Compound & Symmetry & Case & Functional & Remark & Result & lab value \\
\hline
AlB2-type titanium diboride & P6/mmm & niobium-on-titanium substitution, Nb doping level: 6.25% & DFT (r2SCAN) & - & lattice constant a 3.031 Å; lattice constant c 3.227 Å; mean distance from the doped site to its 12 nearest neighbours 2.403 Å; change in volume per atom 0.533 % & - \\
SnLaMg & I4/mmm & - & DFT (r2SCAN) & - & lattice constant a 4.581 Å; lattice constant c 16.58 Å; density 5.383 g/cm³; mean distance to the nearest neighbour 3.189 Å; shortest distance between two atoms 3.138 Å & - \\
ordered AlP0.375As0.25Sb0.375 & Cm & selenium-on-arsenic substitution (site 1 of 2), site fraction 1/4 & DFT (r2SCAN) & - & lattice constant a 26.68 Å; lattice constant b 4.109 Å; lattice constant c 7.109 Å; mean distance from the doped site to its 4 nearest neighbours 2.574 Å; change in volume per atom 0.051 % & - \\
Cu3SbSe4 & I-42m & - & DFT (r2SCAN) & - & lattice constant a 5.662 Å; lattice constant c 11.31 Å & a = 5.654, c = 11.256 Å (298 K) \\
CdFrCl3 & Pm-3m & lithium-on-cadmium substitution, site fraction 1/8 & DFT (r2SCAN) & - & lattice constant a 5.275 Å; mean distance from the doped site to its 6 nearest neighbours 2.712 Å; change in volume per atom -0.555 % & - \\
In6NP5 & Pmm2 & tin-on-indium substitution (site 4 of 4), site fraction 1/12 & DFT (r2SCAN) & - & lattice constant a 4.076 Å; lattice constant b 12.35 Å; lattice constant c 5.716 Å; mean distance from the doped site to its 4 nearest neighbours 2.534 Å; change in volume per atom 0.796 % & - \\
In4PdLa & Cmcm & - & DFT (r2SCAN) & - & lattice constant a 4.598 Å; lattice constant b 17.07 Å; lattice constant c 7.375 Å; density 8.086 g/cm³; mean distance to the nearest neighbour 2.850 Å; shortest distance between two atoms 2.652 Å & a = 4.546, b = 16.921, c = 7.31 Å (single crystal, single-crystal X-ray diffraction, on the paper's own axes) \\
AlCoTi2 & Cm & vanadium-on-titanium substitution (3-fold site), site fraction 1/18 & DFT (PBEsol) & - & lattice constant a 4.922 Å; lattice constant b 2.837 Å; lattice constant c 8.454 Å; mean distance from the doped site to its 3 nearest neighbours 2.448 Å; change in volume per atom -0.621 % & - \\
InPd6Sb & P-6m2 & - & DFT (r2SCAN) & - & lattice constant a 5.677 Å; lattice constant c 4.601 Å & - \\
Cu2BaO2 & I4_1/amd & strontium-on-barium substitution, site fraction 1/6 & DFT (r2SCAN) & - & lattice constant a 5.688 Å; lattice constant c 9.982 Å; mean distance from the doped site to its 6 nearest neighbours 2.633 Å; change in volume per atom -1.934 % & - \\
Ba6Sr8Ni & R-3 & - & DFT (r2SCAN) & - & lattice constant a 11.68 Å; lattice constant c 21.52 Å; density 3.102 g/cm³; mean distance to the nearest neighbour 3.697 Å; shortest distance between two atoms 2.971 Å & - \\
Ni7Pt5 & C2/m & copper-on-nickel substitution (site 2 of 3), site fraction 1/21 & DFT (PBEsol) & - & lattice constant a 7.372 Å; lattice constant b 7.471 Å; lattice constant c 5.776 Å; mean distance from the doped site to its 12 nearest neighbours 2.600 Å; change in volume per atom 0.163 % & - \\
Co3Ni8 & C2/m & - & DFT (PBEsol) & - & lattice constant a 7.786 Å; lattice constant b 3.451 Å; lattice constant c 8.801 Å; density 9.389 g/cm³; mean distance to the nearest neighbour 2.434 Å; β of the conventional cell 104.8 ° & - \\
In2Sc6O & Fm-3m & - & DFT (r2SCAN) & - & lattice constant a 8.974 Å; density 4.736 g/cm³; mean distance to the nearest neighbour 2.428 Å; shortest distance between two atoms 2.215 Å & - \\
Ta4Nb2Si2C7P & P3m1 & far pair & DFT (r2SCAN) & - & lattice constant a 6.629 Å; lattice constant c 11.65 Å; shortest distance between the two P atoms 4.755 Å & - \\
NiPt5Ge3 & Cm & - & DFT (r2SCAN) & - & lattice constant a 6.523 Å; lattice constant b 11.52 Å; lattice constant c 3.576 Å & - \\
ordered Hg0.4Zn0.6Se & Cm & iron-on-zinc substitution (site 1 of 3), site fraction 1/9 & DFT (r2SCAN) & - & lattice constant a 7.146 Å; lattice constant b 4.139 Å; lattice constant c 17.28 Å; mean distance from the doped site to its 4 nearest neighbours 2.479 Å; change in volume per atom 0.083 % & - \\
Nb2MgC & Cm & - & DFT (r2SCAN) & - & lattice constant a 5.445 Å; lattice constant b 3.144 Å; lattice constant c 7.705 Å; density 5.754 g/cm³; mean distance to the nearest neighbour 2.412 Å; mean distance from Mg to its 12 nearest neighbours 3.133 Å & - \\
Ga4NP2Sb & Pmm2 & - & DFT (r2SCAN) & - & lattice constant a 3.803 Å; lattice constant b 3.831 Å; lattice constant c 10.72 Å & - \\
Cu5Pd & Cmmm & zinc-on-palladium substitution, Zn doping level: 25% & DFT (r2SCAN) & - & lattice constant a 3.637 Å; lattice constant b 10.84 Å; lattice constant c 3.651 Å; mean distance from the doped site to its 12 nearest neighbours 2.566 Å; change in volume per atom -0.637 % & - \\
Sn2AsTe & P-3m1 & selenium-on-tellurium substitution (site 2 of 2), site fraction 1/9 & DFT (r2SCAN) & - & lattice constant a 4.203 Å; lattice constant c 21.59 Å; mean distance from the doped site to its 6 nearest neighbours 3.103 Å; change in volume per atom -0.630 % & - \\
Ag3Pt & P-6m2 & - & DFT (r2SCAN) & - & lattice constant a 2.827 Å; lattice constant c 9.581 Å & - \\
AgHg2InTe4 & I-42m & Cd substituting for Hg, 1 in 8 & DFT (r2SCAN) & - & lattice constant a 6.581 Å; lattice constant c 12.87 Å; mean distance from the doped site to its 4 nearest neighbours 2.842 Å; change in volume per atom -0.081 % & - \\
In3Pd2 & P-3m1 & cobalt-on-palladium substitution, site fraction 1/12 & DFT (r2SCAN) & - & lattice constant a 4.539 Å; lattice constant c 5.536 Å; mean distance from the doped site to its 11 nearest neighbours 2.828 Å; change in volume per atom -1.065 % & - \\
CoNi2Cu & P4/mmm & - & DFT (r2SCAN) & - & lattice constant a 2.482 Å; lattice constant c 6.986 Å & - \\
TaW6Mo & P4/mmm & - & DFT (r2SCAN) & - & lattice constant a 4.497 Å; lattice constant c 6.362 Å & - \\
SnMgP2O8 & C2/m & germanium-on-phosphorus substitution, site fraction 1/6 & hybrid DFT (HSE06) & - & lattice constant a 8.013 Å; lattice constant b 5.301 Å; lattice constant c 6.556 Å; mean distance from the doped site to its 4 nearest neighbours 1.742 Å; change in volume per atom 0.598 % & - \\
sodium manganese trichloride & R-3 & - & DFT (PBEsol) & - & lattice constant a 6.523 Å; lattice constant c 18.50 Å; density 2.693 g/cm³; mean distance to the nearest neighbour 2.534 Å; mean distance from Na to its 6 nearest neighbours 2.801 Å & a = 6.591, c = 18.627 Å (diffraction), density = 2.62 g/cm³ (ilmenite type, 293 K, immersion in toluene) \\
Pd3V & Pm-3m & molybdenum-on-palladium substitution, site fraction 1/24 & DFT (PBEsol) & - & lattice constant a 3.837 Å; mean distance from the doped site to its 12 nearest neighbours 2.692 Å; change in volume per atom 0.004 % & - \\
strontium pyroantimonate weberite & - & - & hybrid DFT (HSE06) & - & lattice constant a 7.468 Å; lattice constant b 10.39 Å; lattice constant c 7.703 Å & a = 7.456, b = 10.371, c = 7.686 Å (powder, on the paper's own axes) \\
tungsten diselenide & - & antimony-on-tungsten substitution in a sheet, site fraction 1/12 & DFT (r2SCAN) & - & lattice constant a 3.382 Å; height between the outermost atoms 3.329 Å; mean distance from the doped site to its 6 nearest neighbours 2.715 Å; change in area per atom 4.114 % & - \\
CaCoF5 & C2/c & - & DFT (r2SCAN) & not the ground state & lattice constant a 8.966 Å; lattice constant b 6.479 Å; lattice constant c 7.567 Å & - \\